Computed values

formula	symmetry	system	functional	remark	result	experimental value
trigonal LiSAF	#163	-	revPBE	-	volume 13.8 Å³/atom	-
Heusler Pd2HfAl	Fm-3m	-	rev-vdW-DF2	-	lattice constant a 6.390 Å	a = 6.367 Å (295 K, powder X-ray diffraction)
hexagonal rhenium diboride	-	-	vdW-DF2	-	longitudinal speed of sound 7.23 km/s; transverse speed of sound 4.53 km/s; Debye temperature 695 K	Debye temperature = 731 K (hexagonal ReB2 type, 295 K, from elastic constants, resonant ultrasound spectroscopy)
tetragonal AgHf	#129	-	RPBE	-	volume 20.3 Å³/atom	-
fluorite europium(II) fluoride	-	-	PBE0	-	elastic constant C33 119 GPa; elastic constant C44 29.7 GPa; elastic constant C66 29.7 GPa	C44 = 29.91 GPa (single crystal)
cubic perovskite barium iridate	-	-	PBE+D3	-	lattice constant a 4.033 Å	a = 4.101 Å (diffraction)
CsTmCdTe3	Cmcm	-	B3LYP	-	lattice constant a 4.587 Å; lattice constant b 17.664 Å; lattice constant c 12.049 Å	a = 4.457, b = 16.824, c = 11.696 Å (293 K, diffraction, on the paper's own axes)
monoclinic CdGe2Na2Se6	#9	-	revPBE	it relaxed far from the starting structure	formation energy -0.60 eV/atom	-
cubic perovskite rubidium cobalt fluoride	-	-	hybrid DFT (HSE06)	-	calculated least direct gap 5.14 eV	-
NbI5	P-1	on the r2SCAN+rVV10 structure	r2SCAN0	-	calculated least direct gap 2.21 eV	-
hexagonal holmium diboride	#191	-	revPBE	-	lattice constant a 3.298 Å; lattice constant c 3.851 Å	a = 3.283, c = 3.815 Å (polycrystal, powder X-ray diffraction)
orthorhombic Ba2InSbSe5	#36	on the r2SCAN+rVV10 structure	r2SCAN0	-	calculated least direct gap 2.88 eV	-
α-beryllium chloride	#72	-	DFT (PBEsol)	-	formation energy -1.48 eV/atom	formation enthalpy = -494 kJ/mol (SiS2 type)
orthorhombic CsLu7S11	#64	-	vdW-DF2	-	calculated band gap 2.11 eV	-
1T-hafnium ditelluride	#164	-	r2SCANh	-	Debye temperature 154 K	-
orthorhombic perovskite scandium aluminate	-	-	BEEF-vdW	-	lattice constant a 5.257 Å; lattice constant b 7.328 Å; lattice constant c 4.978 Å	a = 5.231, b = 7.2, c = 4.936 Å (293 K, diffraction, on the paper's own axes)
HgTe	F-43m	-	BLYP	without LO-TO splitting	highest zone-center phonon 82 cm-1	HgTe (zinc blende, F-43m): highest zone-centre phonon = 116 cm⁻¹ (film, 1.5 K, resonant Raman scattering)
Mg3(BO3)2	Pnnm	-	HSE06+D3	-	calculated band gap 7.52 eV	-
Cr5Si3	I4/mcm	-	r2SCAN-L	-	volume 11.8 Å³/atom	volume = 12.18 Å³/atom (diffraction)
monoclinic rubidium carbonate	#14	-	r2SCAN+D4	-	lattice constant a 5.856 Å; lattice constant b 10.068 Å; lattice constant c 7.273 Å; cell angle β 98.84 degrees	-
m-lithium zirconate	-	-	r2SCAN+D4	-	lattice constant a 5.345 Å; lattice constant b 9.021 Å; lattice constant c 5.380 Å; cell angle β 111.82 degrees	a = 5.427, b = 9.031, c = 5.423 Å (powder X-ray diffraction, on the paper's own axes)
anglesite (lead(II) sulfate)	-	-	r2SCAN+rVV10	-	lattice constant a 8.404 Å; lattice constant b 5.366 Å; lattice constant c 6.922 Å	a = 8.48 Å (synchrotron powder XRD, on the paper's own axes)
cubic thallium(I) chloride	#221	on the r2SCAN+rVV10 structure	HISS	-	calculated band gap 3.00 eV	band gap = 3.2 eV (cubic)
hexagonal BaSn5	#191	-	vdW-DF2	-	volume 34.9 Å³/atom	-
monoclinic Co2Na7O6	#15	-	optB88-vdW	-	formation energy -1.46 eV/atom	-
β-gallium(III) oxide	#12	-	revPBE	-	electronic permittivity 4.24	electronic permittivity = 3.6 (β)
C14 zirconium dialuminide	-	-	rVV10	-	formation energy -0.54 eV/atom	formation enthalpy = -40.8 kcal/mol (298 K)
manganese metasilicate clinopyroxene	-	-	r2SCANh	-	elastic constant C33 120 GPa; elastic constant C44 57.8 GPa; elastic constant C66 55.7 GPa	-
Pb2(VO)3(SeO3)5	Pnma	-	r2SCAN+U	in its own antiferromagnetic order	magnetic moment 0.00 μB/atom	-
Ca2AlTaO6	P21/c	-	hybrid DFT (HSE06)	-	calculated band gap 5.91 eV	-
orthorhombic LiMgO4V	#63	-	r2SCANh	-	electronic permittivity 3.29	-
orthorhombic copper(I) thiocyanate	#61	-	HSEsol	-	calculated least direct gap 3.66 eV	CuSCN (rhombohedral beta-CuSCN, R3m): smallest direct gap = 3.84 eV (film, UV-vis absorption)